Simulation summary

Within Boltzmann equation in r²SCAN+rVV10, MgCdSn2As4 [I-4] is found to have a fractional contribution of intermode tunnelling to κph at T = 300 K from the phonon Boltzmann equation in r2SCAN of 0.86 %, a κL,max/κL,min at 300 K (r2SCAN, BTE) of 1.06, a lattice contribution to the thermal conductivity along the least conducting axis at 300 K, calculated by solving the BTE with the r²SCAN functional of 7.56 W/(m K), an average phonon broadening relative to mode frequency at 300 K from the BTE with the r2SCAN functional of 0.97 % and an average lattice thermal conductivity at 300 K (r2SCAN+rVV10) of 7.85 W/(m K).
Experimentally, InSe (R3m) has a thermal conductivity of 8.5 W/(m K) (in the basal plane, 295 K, beam-offset time-domain thermoreflectance). ε-indium monoselenide was studied in Boltzmann equation in r²SCAN+rVV10, where its fractional contribution of intermode tunnelling to κph at T = 300 K from the phonon Boltzmann equation in r2SCAN equals 1.00 %, its κL,max/κL,min at 300 K (r2SCAN, BTE) equals 7.82, its lattice contribution to the thermal conductivity along the least conducting axis at 300 K, calculated by solving the BTE with the r²SCAN functional equals 1.47 W/(m K), its average phonon broadening relative to mode frequency at 300 K from the BTE with the r2SCAN functional equals 0.90 % and its average κL at 300 K (BTE, r2SCAN) equals 8.14 W/(m K).
crednerite (CuMnO2) was studied in Boltzmann equation in r²SCAN, where its fractional contribution of intermode tunnelling to κph at T = 300 K from the phonon Boltzmann equation in r2SCAN equals 0.56 % and its average phonon broadening relative to mode frequency at 300 K from the BTE with the r2SCAN functional equals 2.04 %.
Sn5W8O22 [P63/m] was studied in Boltzmann equation in r²SCAN, where its fractional contribution of intermode tunnelling to κph at T = 300 K from the phonon Boltzmann equation in r2SCAN equals 8.80 % and its mean relative phonon linewidth at 300 K (r2SCAN) equals 1.6 %.
Measurements on WS2 (P63/mmc) find a thermal conductivity of 53 W/(m K) (bilayer). 2H-tungsten disulfide [P6_3/mmc, No. 194] was studied in Boltzmann equation in r²SCAN+rVV10, where its fractional contribution of intermode tunnelling to κph at T = 300 K from the phonon Boltzmann equation in r2SCAN equals 0.02 %, its κL,max/κL,min at 300 K (r2SCAN, BTE) equals 51.70, its lattice contribution to the thermal conductivity along the least conducting axis at 300 K, calculated by solving the BTE with the r²SCAN functional equals 3.87 W/(m K), its average phonon broadening relative to mode frequency at 300 K from the BTE with the r2SCAN functional equals 0.13 %, its average κL at 300 K (BTE, r2SCAN) equals 134.83 W/(m K) and its mean phonon thermal conductivity κph at 300 K and 20 nm grain size calculated using r2SCAN with van der Waals corrections equals 9.02 W/(m K).
Na2MgSiO4 [Pc, No. 7] was studied in Boltzmann equation in r²SCAN, where its fractional contribution of intermode tunnelling to κph at T = 300 K from the phonon Boltzmann equation in r2SCAN equals 8.34 %, its κL,max/κL,min at 300 K (r2SCAN, BTE) equals 1.48, its lattice contribution to the thermal conductivity along the least conducting axis at 300 K, calculated by solving the BTE with the r²SCAN functional equals 5.00 W/(m K), its average phonon broadening relative to mode frequency at 300 K from the BTE with the r2SCAN functional equals 2.20 % and its average κL at 300 K (BTE, r2SCAN) equals 6.03 W/(m K).
Within Boltzmann equation in r²SCAN, Ca6HfO8 [Fm-3m, No. 225] is found to have a fractional contribution of intermode tunnelling to κph at T = 300 K from the phonon Boltzmann equation in r2SCAN of 4.75 %, a κL,max/κL,min at 300 K (r2SCAN, BTE) of 1.00, a lattice contribution to the thermal conductivity along the least conducting axis at 300 K, calculated by solving the BTE with the r²SCAN functional of 7.53 W/(m K), an average phonon broadening relative to mode frequency at 300 K from the BTE with the r2SCAN functional of 1.77 % and an average lattice thermal conductivity at 300 K (r2SCAN) of 7.5 W/(m K).
Experiment gives GaS (P63/mmc) a thermal conductivity of 10 W/(m K) (single crystal, in the basal plane, 295 K, steady-state heat flow). Within Boltzmann equation in r²SCAN+D4, GaS (gallium(II) sulfide) [R-3m, No. 166] is found to have a fractional contribution of intermode tunnelling to κph at T = 300 K from the phonon Boltzmann equation in r2SCAN of 0.21 %, an average κL at 300 K (BTE, r2SCAN) of 23.60 W/(m K), a r2SCAN+vdW average phonon linewidth-to-frequency ratio at 300 K of 0.5 %, a lattice contribution to the thermal conductivity along the least conducting axis at 300 K, calculated by solving the BTE with the r²SCAN functional of 2.73 W/(m K) and a lattice thermal conductivity anisotropy κ_max/κ_min at 300 K (dispersion-corrected r2SCAN) of 12.5.
AgInTeSe [Cc, No. 9] was studied in Boltzmann equation in r²SCAN+rVV10, where its fractional contribution of intermode tunnelling to κph at T = 300 K from the phonon Boltzmann equation in r2SCAN equals 10.80 %, its κL,max/κL,min at 300 K (r2SCAN, BTE) equals 1.17, its lattice contribution to the thermal conductivity along the least conducting axis at 300 K, calculated by solving the BTE with the r²SCAN functional equals 0.87 W/(m K), its average phonon broadening relative to mode frequency at 300 K from the BTE with the r2SCAN functional equals 6.61 % and its average κL at 300 K (BTE, r2SCAN) equals 0.92 W/(m K).
Within Boltzmann equation in r²SCAN, L-LiTa3O8 is found to have a fractional contribution of intermode tunnelling to κph at T = 300 K from the phonon Boltzmann equation in r2SCAN of 16.91 %, a lattice thermal conductivity anisotropy κ_max/κ_min at 300 K (r2SCAN) of 1.48, a κ_lat along the lowest-conductivity axis (T = 300 K, r²SCAN) of 2.68 W/(m K), a mean relative phonon linewidth at 300 K (r2SCAN) of 2.8 % and an average κL at 300 K (BTE, r2SCAN) of 3.28 W/(m K).
Within Boltzmann equation in r²SCAN, CuAuTeSe3 [P2_1/m, No. 11] is found to have a fractional contribution of intermode tunnelling to κph at T = 300 K from the phonon Boltzmann equation in r2SCAN of 3.00 % and an average phonon broadening relative to mode frequency at 300 K from the BTE with the r2SCAN functional of 2.13 %.
stannite-type Cu2ZnSiTe4 was studied in Boltzmann equation in r²SCAN, where its fractional contribution of intermode tunnelling to κph at T = 300 K from the phonon Boltzmann equation in r2SCAN equals 1.37 %, its κL,max/κL,min at 300 K (r2SCAN, BTE) equals 1.27, its lattice contribution to the thermal conductivity along the least conducting axis at 300 K, calculated by solving the BTE with the r²SCAN functional equals 7.32 W/(m K), its average phonon broadening relative to mode frequency at 300 K from the BTE with the r2SCAN functional equals 1.03 % and its average κL at 300 K (BTE, r2SCAN) equals 8.63 W/(m K).
Within Boltzmann equation in r²SCAN, Ca6Al7O16 [I-43d] is found to have a fractional contribution of intermode tunnelling to κph at T = 300 K from the phonon Boltzmann equation in r2SCAN of 18.38 % and an average phonon broadening relative to mode frequency at 300 K from the BTE with the r2SCAN functional of 2.04 %.
AgCuInGaTe4 [I-4] was studied in Boltzmann equation in r²SCAN, where its fractional contribution of intermode tunnelling to κph at T = 300 K from the phonon Boltzmann equation in r2SCAN equals 2.00 %, its κL,max/κL,min at 300 K (r2SCAN, BTE) equals 1.07, its lattice contribution to the thermal conductivity along the least conducting axis at 300 K, calculated by solving the BTE with the r²SCAN functional equals 3.47 W/(m K), its mean relative phonon linewidth at 300 K (r2SCAN) equals 2.1 % and its average lattice thermal conductivity at 300 K (r2SCAN) equals 3.64 W/(m K).
NaCuO [I4/mmm, No. 139] was studied in Boltzmann equation in r²SCAN, where its fractional contribution of intermode tunnelling to κph at T = 300 K from the phonon Boltzmann equation in r2SCAN equals 4.70 %, its κL,max/κL,min at 300 K (r2SCAN, BTE) equals 1.02, its lattice contribution to the thermal conductivity along the least conducting axis at 300 K, calculated by solving the BTE with the r²SCAN functional equals 5.08 W/(m K), its average phonon broadening relative to mode frequency at 300 K from the BTE with the r2SCAN functional equals 1.71 % and its average κL at 300 K (BTE, r2SCAN) equals 5.17 W/(m K).
When MgSnO3 (phase not stated) is measured, the thermal conductivity is 7.61 W/(m K) (317.3 K, bulk density 5.18 g/cm3, water absorption 0.26%). ilmenite-type MgSnO3 [R-3] was studied in Boltzmann equation in r²SCAN+rVV10, where its fractional contribution of intermode tunnelling to κph at T = 300 K from the phonon Boltzmann equation in r2SCAN equals 1.84 %, its κL,max/κL,min at 300 K (r2SCAN, BTE) equals 1.06, its lattice contribution to the thermal conductivity along the least conducting axis at 300 K, calculated by solving the BTE with the r²SCAN functional equals 14.22 W/(m K), its average phonon broadening relative to mode frequency at 300 K from the BTE with the r2SCAN functional equals 1.18 %, its average κL at 300 K (BTE, r2SCAN) equals 14.78 W/(m K) and its mean phonon thermal conductivity κph at 300 K and 20 nm grain size calculated using r2SCAN with van der Waals corrections equals 4.2 W/(m K).
GeS2 (germanium disulfide) [P4_2/nmc, No. 137] was studied in Boltzmann equation in r²SCAN+D4, where its fractional contribution of intermode tunnelling to κph at T = 300 K from the phonon Boltzmann equation in r2SCAN equals 1.00 %, its average κL at 300 K (BTE, r2SCAN) equals 26.28 W/(m K), its r2SCAN+vdW average phonon linewidth-to-frequency ratio at 300 K equals 0.8 %, its lattice contribution to the thermal conductivity along the least conducting axis at 300 K, calculated by solving the BTE with the r²SCAN functional equals 1.13 W/(m K) and its lattice thermal conductivity anisotropy κ_max/κ_min at 300 K (dispersion-corrected r2SCAN) equals 34.5.
Within Boltzmann equation in r²SCAN+rVV10, CdAsP [C2, No. 5] is found to have a fractional contribution of intermode tunnelling to κph at T = 300 K from the phonon Boltzmann equation in r2SCAN of 2.00 %, a κL,max/κL,min at 300 K (r2SCAN, BTE) of 1.67, a lattice contribution to the thermal conductivity along the least conducting axis at 300 K, calculated by solving the BTE with the r²SCAN functional of 3.24 W/(m K), an average phonon broadening relative to mode frequency at 300 K from the BTE with the r2SCAN functional of 1.60 % and an average lattice thermal conductivity at 300 K (r2SCAN+rVV10) of 4 W/(m K).
Sr6HfO8 [Fm-3m, No. 225] was studied in Boltzmann equation in r²SCAN, where its fractional contribution of intermode tunnelling to κph at T = 300 K from the phonon Boltzmann equation in r2SCAN equals 6.77 %, its κL,max/κL,min at 300 K (r2SCAN, BTE) equals 1.00, its κ_lat along the lowest-conductivity axis (T = 300 K, r²SCAN) equals 4.84 W/(m K), its average phonon broadening relative to mode frequency at 300 K from the BTE with the r2SCAN functional equals 2.77 % and its average κL at 300 K (BTE, r2SCAN) equals 4.84 W/(m K).
Ag2HgSnTe3S [Cm] was studied in Boltzmann equation in r²SCAN+rVV10, where its fractional contribution of intermode tunnelling to κph at T = 300 K from the phonon Boltzmann equation in r2SCAN equals 23.94 %, its κL,max/κL,min at 300 K (r2SCAN, BTE) equals 1.14, its lattice contribution to the thermal conductivity along the least conducting axis at 300 K, calculated by solving the BTE with the r²SCAN functional equals 0.36 W/(m K), its average phonon broadening relative to mode frequency at 300 K from the BTE with the r2SCAN functional equals 7.67 % and its average κL at 300 K (BTE, r2SCAN) equals 0.39 W/(m K).
In the lab, ZrNiSn (F-43m) shows a thermal conductivity of 10 W/(m K) (half-Heusler, lattice part, approximate). half-Heusler zirconium nickel tin was studied in Boltzmann equation in r²SCAN+rVV10, where its fractional contribution of intermode tunnelling to κph at T = 300 K from the phonon Boltzmann equation in r2SCAN equals 0.68 %, its κL,max/κL,min at 300 K (r2SCAN, BTE) equals 1.00, its lattice contribution to the thermal conductivity along the least conducting axis at 300 K, calculated by solving the BTE with the r²SCAN functional equals 18.45 W/(m K), its average phonon broadening relative to mode frequency at 300 K from the BTE with the r2SCAN functional equals 0.51 % and its average lattice thermal conductivity at 300 K (r2SCAN+rVV10) equals 18.4 W/(m K).
Within Boltzmann equation in r²SCAN, SnSi2O6 [C2/c, No. 15] is found to have a fractional contribution of intermode tunnelling to κph at T = 300 K from the phonon Boltzmann equation in r2SCAN of 2.44 %, a κL,max/κL,min at 300 K (r2SCAN, BTE) of 1.63, a lattice contribution to the thermal conductivity along the least conducting axis at 300 K, calculated by solving the BTE with the r²SCAN functional of 9.99 W/(m K), an average phonon broadening relative to mode frequency at 300 K from the BTE with the r2SCAN functional of 1.18 % and an average lattice thermal conductivity at 300 K (r2SCAN) of 12.8 W/(m K).
Within Boltzmann equation in r²SCAN, MgV2O5 [Cmcm, No. 63] is found to have a fractional contribution of intermode tunnelling to κph at T = 300 K from the phonon Boltzmann equation in r2SCAN of 6.98 % and an average phonon broadening relative to mode frequency at 300 K from the BTE with the r2SCAN functional of 2.61 %.
ordered ZnGeAs0.5P1.5 [C2, No. 5] was studied in Boltzmann equation in r²SCAN, where its fractional contribution of intermode tunnelling to κph at T = 300 K from the phonon Boltzmann equation in r2SCAN equals 0.32 %, its κL,max/κL,min at 300 K (r2SCAN, BTE) equals 1.14, its lattice contribution to the thermal conductivity along the least conducting axis at 300 K, calculated by solving the BTE with the r²SCAN functional equals 26.57 W/(m K), its average phonon broadening relative to mode frequency at 300 K from the BTE with the r2SCAN functional equals 0.71 % and its average lattice thermal conductivity at 300 K (r2SCAN) equals 28.0 W/(m K).